Task: estimate the PBEsol result for the (010) surface of WMoSi4 (Cmmm) (11.7 Å film).
Answer: work function 4.50 eV

Task: estimate the PBEsol result for an O dopant on a C site in Hf4C3N (Pm-3m) (1 of 12 replaced) (remark: doubtful: it includes the strain energy of another functional's geometry).
Answer: substitution energy -3.73 eV

Q: What does TPSS give for the (110) facet of zinc-blende ZnSe (10.0 Å thick film) (remark: doubtful: it includes the strain energy of another functional's geometry)?
A: The surface energy is 0.31 J/m².
In experiments on the (110) surface of ZnSe (F-43m), the surface energy is 0.6 J/m² ((110) face, fracture energy, fracture experiments).

Q: What does HSE06 give for the (11-20) facet of hexagonal diamond Si (P6_3/mmc) (H-passivated thin film, t = 5.7 Å)?
A: The theoretical band gap is 2.95 eV.
Measurements on bulk Si (4-layer polytype, P63/mmc) find a band gap of 1.2 eV (optical transmission).